* RbIn₂TlSe₄ (No. 187), -1% biaxial strain parallel to (101̄0): HSE06 hybrid DFT computed lowest direct bandgap 1.666 eV
* C₂Br₄S₂ (No. 14): evGW0@r2SCAN computed lowest direct bandgap 4.583 eV
* krypton (Kr) (No. 194): ωB97X computed lowest direct bandgap 12.92 eV; vs experiment: Kr (Fm-3m): band gap = 11.6 eV (exciton series limit in absorption and reflection)
* Hf3ZrSe8 (P-3m1): DD-r2SCANH computed lowest direct bandgap 1.918 eV